Calculated properties

r2SCAN+D3(BJ) gives Cs2Cd2OSe2 in #12 an average volume per atom of 29 Å³/atom.

GFN1-xTB (tight binding) predicts that B2NAs in Pmn21 has a calculated energy band gap of 1.1 eV.

DFT-PBEsol gives lithium selenoindate in #115 an effective mass of electrons of 0.15 m_0.

DFT-r2SCAN predicts that TaNb2Cr2Mo in Cmmm (-2.4% biaxial strain in the (010) plane) has an average volume per atom of 15 Å³/atom.

SG4 gives ordered Sr0.75Ca0.25S in #221 a static dielectric constant of 13.

TASK gives chalcopyrite AgGaSe2 in I-42d (+1.6% uniaxial strain along [110]) a calculated smallest direct gap of 1.506 eV. Experiment gives unstrained AgGaSe2 (I-42d) a band gap of 1.7 eV (optical absorption edge).

r2SCAN+D3(BJ)-ATM gives Na2AuPO4 in #121 a hole conductivity effective mass (directional harmonic mean) of 1.609 m_0.

HISS predicts that Hf2RhAu3 in P4mm (+0.5% uniaxial strain along [110]) has a N(E) within ~0.2 eV of EF of 0.324 states/eV per atom, a strain energy per atom of 0.396 meV per atom and an axial stress under uniaxial loading (tensile positive) of 1.391 GPa.

DFT-PBEsol predicts that TaRuNiCu in #119 has an average volume per atom of 13 Å³/atom.

r2SCAN+D3(BJ) predicts that BaTaNbO6 in Cm (remark: doubtful) has a hole conductivity effective mass (directional harmonic mean) of 1.370 m_0.

DFT-r2SCAN predicts that Sc6Co3RuNi2 in #107 has a N(E) within ~0.4 eV of EF of 0.434 states/eV per atom, a degree of spin polarisation around EF of 13.54 %, a highest Γ-point phonon frequency of the simulation cell of 293.7 1/cm, a highest spin moment of any atom of 1.178 μB and an enthalpy of mixing ΔH_mix from the P4/mmm end members Sc3Ru2Ni and Sc3Co2Ni of 6.521 meV per atom.

MACE-MPA-0 (machine-learned potential) predicts that Pb3SnSe3Te in #160 has a lowest Γ-point phonon frequency excluding acoustic modes (imaginary reported as negative) of 26.48 1/cm.

MACE-MPA-0 (machine-learned potential) gives AuLaO2 in P63/mmc an average volume per atom of 17 Å³/atom.

PET-OMat-S (machine-learned potential) predicts that TiZr2Zn3 in #123 has a single-crystal elastic constant C44 of 73.95 GPa, a ν (Hill average) of 0.322, an aggregate compressional wave velocity VP of 4.937 km/s, a polycrystalline shear wave velocity of 2.529 km/s and a θD from elastic constants of 324.3 K.

PET-OMat-S (machine-learned potential) predicts that Ta2NbCN2 in #6 (sheared by +4.5% between the [100] and [010] axes) (remark: without LO-TO splitting) has a top zone-centre optical mode of 712 1/cm.

PET-OMAD-S+D3(BJ) (machine-learned potential) gives In2Se5S in P1 (remark: without LO-TO splitting) a top zone-centre optical mode of 303 1/cm.

DFT-PBEsol predicts that TiMoSi2C4 in #156 (at 4 GPa) has a lowest Γ-point phonon frequency excluding acoustic modes (imaginary reported as negative) of 86.74 1/cm.

DFT-r2SCAN gives ordered Ge0.25Si0.75 in #115 ((001)-plane biaxial strain: +0.75%) a lattice parameter a of 3.913 Å, a c-axis lattice parameter of 5.456 Å, a mass density of 3.119 g/cm³, a mean nearest-neighbour (NN) spacing of 2.377 Å, a minimum distance from Si to its nearest neighbors of 2.369 Å and a maximum first-shell bond length around silicon of 2.401 Å.

DFT-r2SCAN gives Ca4NPSe in Cmcm a formation energy from the elements of -1.5 eV/atom.

r2SCAN+D3(BJ) predicts that 3R-niobium(IV) selenide in #160 ((0001)-plane biaxial strain: -0.5%) has an average volume per atom of 22 Å³/atom. Measurements on unstrained NbSe2 (R3m) find a volume of 21.62 Å³/atom (diffraction).

r2SCAN+D3(BJ) gives VP2 in C2/m a N(E) within ~0.2 eV of EF of 0.133 states/eV per atom.

BEEF-vdW predicts that CdZn3SeTe3 in #160 (remark: without LO-TO splitting) has a top zone-centre optical mode of 204 1/cm.

HISS gives Zr2TiN in #71 a N(E) within ~0.2 eV of EF of 0.316 states/eV per atom and an average Fermi velocity of 5.082 10⁵ m/s.

DFT-HSE06 gives Mo2C in P-31m (remark: without LO-TO splitting) a top zone-centre optical mode of 696 1/cm.